Calculated properties

r2SCAN+D3(BJ) gives neutral interstitial lithium (Li$_\text{i}$) in Y$_{2}$LiNaF$_{8}$ [No. 63] (24-atom host supercell) a theoretical widest gap near the Fermi level of 6.267 eV and a theoretical gap between filled and empty levels of 1.046 eV.
r2SCAN meta-GGA gives a neutral vacant platinum site (Va$_\text{Pt}$) (5-fold site) in Ga$_{2}$Pt$_{2}$Ba [No. 129] (30-atom host supercell) a density of states within about 0.4 eV of the Fermi level of 0.491 states/eV per atom.
BLYP gives substitutional germanium on the boron site (Ge$_\text{B}$) in SrB$_{2}$PtO$_{6}$ [No. 148] (site fraction 1/8) a net spin moment of the cell of 1 μB and a largest spin moment on one atom of 0.568 μB.
Measurements on ZnPrSbO (P4/nmm) find a = 4.188 Å (293 K, Guinier powder X-ray diffraction). GGA-PBEsol gives ZnPrSbO [No. 129] a lattice constant a of 4.080 Å and a lattice constant c of 9.454 Å.
r2SCAN meta-GGA gives Sn substituting for Ga (site 1 of 2) in In3Ga2Al3As8 [Cm] (1 in 6) (remark: doubtful) a substitution energy of 1.23 eV.
r2SCAN meta-GGA predicts that Fe substituting for Ni in Pd6NiCu [P4/mmm] (1 in 4) has a lattice constant a of 3.842 Å, a lattice constant c of 7.660 Å, a mean distance from the doped site to its 12 nearest neighbours of 2.706 Å and a change in volume per atom of 0.318 %.
GGA-PBEsol predicts that CdPb$_{4}$S$_{5}$ [No. 79] has a bulk modulus of 57 GPa.
BEEF-vdW predicts that substitutional yttrium on the hafnium site (Y$_\text{Hf}$) in Zn$_{3}$Hf$_{3}$N [No. 227] (site fraction 1/12) (remark: doubtful: the average over energy may be far from the value at the Fermi level itself, and can even change the other way) has a density of states within about 0.4 eV of the Fermi level of 0.585 states/eV per atom.
r2SCAN+SOC predicts that a neutral B interstitial in SrAg3Se3 [R-3] (28-atom cell, from the pure elements) (remark: doubtful: it includes the strain energy of another functional's geometry) has a defect formation energy of -0.39 eV.
N12 predicts that Co4NiAg3 [Cmmm] has an energy of formation of 0.40 eV per atom.
r2SCAN meta-GGA predicts that the (110) facet of MoV$_{5}$ [No. 12] (film thickness 11.0 Å) has a work function of 3.91 eV.
When undoped MgGeP2 (sphalerite, F-43m) is measured, the band gap is 2.0 eV. B1WC predicts that Sb substituting for P in MgGeP2 [P-4m2] (1 in 16) has a theoretical widest gap near the Fermi level of 0.640 eV and a theoretical gap between filled and empty levels of 0.640 eV.
OFR2 gives neutral interstitial carbon (C$_\text{i}$) in NbHf$_{3}$C$_{4}$ [No. 65] (32-atom host supercell) a density of states within about 0.4 eV of the Fermi level of 0.229 states/eV per atom.
r2SCAN meta-GGA gives the (001) facet of Al$_{8}$Ir$_{2}$W [No. 71] (film thickness 11.0 Å) a density of states within about 0.2 eV of the Fermi level of 0.353 states/eV per atom.
HSE06 hybrid DFT gives the (11-20) facet of CoSrAsO$_{6}$ [No. 149] (film thickness 4.9 Å) a surface energy of 0.46 J/m².
HSE06 hybrid DFT gives substitutional nitrogen on the oxygen site (N$_\text{O}$) (site 1 of 2) in ZnSrO$_{2}$ [No. 33] (site fraction 1/16) (remark: doubtful: it includes the strain energy of another functional's geometry) a substitution energy of 5.32 eV.